Calculated properties

Crystal  Symmetry  Case  Functional  Remark  Result  experiment
Ba2GeSe4  P2_1/m  -  PBEsol  -  calculated largest energy gap near the Fermi level 1.260 eV; calculated energy gap between occupied and unoccupied states 1.260 eV  -
Cu2HfS4Zn  P-42m  -  PBEsol  -  calculated VBM–CBM gap 1.00 eV  -
Ga2SeS  Pm  -  TASK  -  calculated smallest direct gap 2.403 eV  -
Br2Li5N  Immm  N_Br^× center, 40 atoms per supercell  r2SCAN  -  net μ_spin per cell 2 Bohr magnetons; largest single-site spin moment (m_max) 0.728 Bohr magnetons  -
Bi4U3Y  Pm-3m  -  LDA  -  bulk modulus B0 75 GPa  -
F6SrZn2  P-31m  (11-20) surface plane, thickness t = 10.6 Å  optB88-vdW  -  calculated VBM–CBM gap 4.31 eV  -
Pd2Si  Fm-3m  Ga_Si center, 1 out of 8  r2SCAN  -  a 5.704 Å; average distance from the dopant site to its 8 nearest neighbors 2.524 Å; ΔV_atom/V_atom 0.653 %  -
AuZr8  I4/mmm  (1 0 0) surface plane, thickness t = 9.5 Å  r2SCAN+SOC  -  workfunction 3.42 eV  -
CrAl12  -  (001) film, about 8 Å thick  HSE06  doubtful  workfunction 4.05 eV  -
MoTa6  R-3m  Zr_Ta center (next to 3 Mo and 11 Ta), 1 out of 24  r2SCAN+SOC  doubtful: it includes the strain energy of another functional's geometry  ΔE_sub 0.53 eV  -
La3Mn2N5  Immm  (1 0 0) surface plane, thickness t = 7.2 Å  PBEsol  not the ground state  workfunction 2.83 eV  -
Ga2Ge3N8Zn3  Cmm2  In_Ge center (site 2 of 2), 1 out of 6  LDA  doubtful: it includes the strain energy of another functional's geometry  ΔE_sub 1.22 eV  -
Li3O4Ta  Pmn2_1  -  SevenNet-l3i5 (machine-learned potential)  -  volume per atom 11.8 Å3/atom  Li3O4Ta (C2/c): volume 9.43 Å³/atom (293 K, diffraction)
Rh8Ta  I4/mmm  -  PET-OMat-S (machine-learned potential)  without LO-TO splitting  highest phonon wavenumber at q = 0 (without LO–TO splitting) 216 1/cm  -
CoPt3  I4/mmm  (100) surface, 5.7 Å film  r2SCAN  -  magnetic moment per atom 0.78 Bohr magnetons per atom  -
rhombohedral perovskite AlLaO3  -  Ta_La center, 1 out of 8  r2SCAN  -  net μ_spin per cell 2 Bohr magnetons; largest single-site spin moment (m_max) 0.899 Bohr magnetons  -